Ga3Ni2Mg2 [C2/m, #12] by DFT (r2SCAN) => N(E) within ~0.2 eV of E_F 0.285 states/eV per atom
Sn4AuAgLa2 [Amm2, #38] by DFT (LDA) => N(E) within ~0.2 eV of E_F 0.437 states/eV per atom
Co2FeAl [Fm-3m], +1.6% biaxial strain in the (110) plane by hybrid DFT (HSE06) => N(E) within ~0.2 eV of E_F 0.300 states/eV per atom, spin polarisation of the electronic states near the Fermi level -8.21 %, maximum local spin moment 3.167 μ_B [expt.: CoFe0.5Al0.5 (Pm-3m): ordered moment = 2.68 μB (film, 10 nm, for Fe, 300 K, XMCD sum rules)]
SnNi4Ag [F-43m, #216] by DFT (LDA) => N(E) within ~0.2 eV of E_F 1.083 states/eV per atom
W2ReTe4Se2 [P3m1] by hybrid DFT (HSE06) => N(E) within ~0.2 eV of E_F 0.130 states/eV per atom
Nb7Ta2 [C2/m, #12], at 2 GPa by DFT (LDA) => N(E) within ~0.2 eV of E_F 1.458 states/eV per atom
TaZrSTe3 [P3m1, #156], (0001) plane strained biaxially by +1.5% by SCAN+rVV10 => N(E) within ~0.2 eV of E_F 0.622 states/eV per atom, energy relative to the unstrained structure 2.983 meV per atom, mean biaxial stress (tension positive) 1.341 GPa
In3RhIr2Zr3 [P-62m, #189] by DFT (r2SCAN) => N(E) within ~0.2 eV of E_F 0.482 states/eV per atom
Al3CuRh [I4mm, #107] by LAK => N(E) within ~0.2 eV of E_F 0.389 states/eV per atom
IrRbCsCl4Br2 [I-4m2, #119] by PBEsol+SOC (remark: doubtful) => N(E) within ~0.2 eV of E_F 0.497 states/eV per atom, maximum local spin moment 0.121 μ_B, magnitude of the largest atomic orbital magnetic moment 0.207 μ_B
SrCuTe2 [Cmcm] by vdW-DF-cx => N(E) within ~0.2 eV of E_F 0.153 states/eV per atom
Ga3As2Sb [P-3m1, #164], with the lattice vectors of In3As2Sb by DFT (PBEsol) => N(E) within ~0.2 eV of E_F 0.512 states/eV per atom
Sn2TiLiO6 [I4/m, #87] by DFT (LDA) => N(E) within ~0.2 eV of E_F 0.253 states/eV per atom
Cu3RuMg4 [P4/mmm, #123] by BEEF-vdW => N(E) within ~0.2 eV of E_F 0.606 states/eV per atom
ZnCu4Hf [F-43m, #216] by DFT (LDA) => N(E) within ~0.2 eV of E_F 0.196 states/eV per atom
Ag2CaGe2 [I4/mmm, #139], (001) plane strained biaxially by +1.5% by DFT (LDA) => N(E) within ~0.2 eV of E_F 0.299 states/eV per atom
TaCu5 [C2/m] by r²SCAN+rVV10 => N(E) within ~0.2 eV of E_F 0.356 states/eV per atom
CoPt2Mo [Cmcm, #63] by DFT (PBEsol) => N(E) within ~0.2 eV of E_F 1.051 states/eV per atom, spin polarisation of the electronic states near the Fermi level -30.60 %, maximum local spin moment 0.713 μ_B
V2ZrSiC4 [P3m1, #156], with the lattice vectors of ZrMo2SiC4 by optB88-vdW => N(E) within ~0.2 eV of E_F 0.622 states/eV per atom, spin polarisation of the electronic states near the Fermi level 38.21 %, maximum local spin moment 0.691 μ_B
Ga5Ni2Pt2Ru [P4mm, #99], at 2 GPa by DFT (r2SCAN) => N(E) within ~0.2 eV of E_F 0.378 states/eV per atom
Ti4NbN5 [I4/mmm, #139] by DFT (r2SCAN) => N(E) within ~0.2 eV of E_F 0.410 states/eV per atom, VRH shear modulus G 188.5 GPa, Young's modulus (Voigt–Reuss–Hill average) 468.0 GPa, C11 541.9 GPa, C12 223.0 GPa, C13 136.8 GPa
In8Ag [I4/mmm, #139], at 2 GPa by BLYP => N(E) within ~0.2 eV of E_F 0.440 states/eV per atom
NiLa [Cmcm, #63] by HISS (remark: doubtful: it relaxed to a cell whose proportions differ from the given one's by over 8%) => N(E) within ~0.2 eV of E_F 0.584 states/eV per atom, average electron speed at the Fermi level 5.509 10⁵ m/s
V6Ti2Zr [C2/m, #12], at 10 GPa by DFT (r2SCAN) => N(E) within ~0.2 eV of E_F 1.409 states/eV per atom